DFT results

Cu2HgSnTe4 (space group I-42m), +1.5% shear strain between [110] and [001] by hybrid DFT (HSE06) => theoretical E_g^dir 0.355 eV
Rb₂NaLiSe₂ (space group P4̄m2), on the lattice of Rb2NaLiS2 by hybrid DFT (HSE06) => theoretical E_g^dir 3.795 eV
ZrPd₂O₆ (space group P3̄1m), -0.5% uniaxial strain along [1-100] by mBJ => theoretical E_g^dir 2.160 eV
Ag3AsS4 (space group Pmn21) by hybrid DFT (HSE06) => theoretical E_g^dir 1.655 eV
ScInN2 (space group I41/amd) by rev-vdW-DF2 => theoretical E_g^dir 1.625 eV
tetragonal CaWO₄ by WC => theoretical E_g^dir 4.266 eV
CaHfO₃ (space group Cmcm) by DD-r²SCANH => theoretical E_g^dir 6.007 eV
Cs₂La₂SSe₃ (space group P3m1) by evGW0@r²SCAN => theoretical E_g^dir 3.967 eV
TiSi3C4 (space group P3m1) by GLLB-SC => theoretical E_g^dir 2.262 eV
Na₄Be₄AsP₃ (space group Imm2) by hybrid DFT (HSE06) => theoretical E_g^dir 1.970 eV
2H-AgAlO₂, +2% biaxial strain in the (0001) plane by OFR2 => theoretical E_g^dir 2.746 eV
vacancy-ordered double perovskite Cs₂ZrBr₆ by DFT-PBEsol => theoretical E_g^dir 2.740 eV [experiment: Cs2ZrBr6 (Fm-3m): optical gap = 3.76 eV (nanostructure, UV-visible absorption onset)]
Cd₃Zn₂Se₂Te₃ (space group R3m) by hybrid DFT (HSE06) => theoretical E_g^dir 1.207 eV
SrO (space group P6₃mc) by WC => theoretical E_g^dir 3.030 eV [experiment: SrO (NaCl structure, Fm-3m): smallest direct gap = 5.79 eV (2 K, at X)]
AgCNS (space group Pnnm) by GW (G0W0@HSE06) => theoretical E_g^dir 4.234 eV
α-GeSe, -1% uniaxial strain along [010] by DFT (LDA) => theoretical E_g^dir 0.711 eV [experiment: unstrained GeSe (Pnma): smallest direct gap = 1.15 eV (single crystal, room-temperature absorption)]
Mg2GeO4 (space group Imma) by mBJ => theoretical E_g^dir 5.418 eV [experiment: Mg2GeO4 (spinel, Fd-3m): optical gap = 5.1 eV (film, spectroscopic ellipsometry)]
Ge₂Si (space group P3m1) by hybrid DFT (HSE06) => theoretical E_g^dir 1.515 eV
Pb₇CdTe₈ (space group Pmmm) by hybrid DFT (HSE06) => theoretical E_g^dir 1.108 eV
GaAl₂N₃ (space group Immm), -2.4% uniaxial strain along [010], other dimensions held by LDA (VWN) => theoretical E_g^dir 2.790 eV [experiment: GaAl2N3 (alloy, P63mc): band gap = 4.87 eV (film, optical transmittance and reflectance)]
InGaAl₂N₄ (space group P4̄2m), at 5 GPa by DFT (LDA) => theoretical E_g^dir 2.209 eV
RbKZnSn (space group P2₁/m), +3.6% biaxial strain in the (001) plane, other dimensions held by hybrid DFT (HSE06) (remark: doubtful: the k-points may have missed a band edge, or a crossing of bands) => theoretical E_g^dir 0.990 eV
ordered Ge₀.₅Si₀.₅O₂ (space group Cmmm), +1.5% shear strain between [001] and [100] by PBEsol0 => theoretical E_g^dir 5.949 eV
InGa₂AlP₄ (space group Pmm2) by evGW0@PBEsol => theoretical E_g^dir 2.207 eV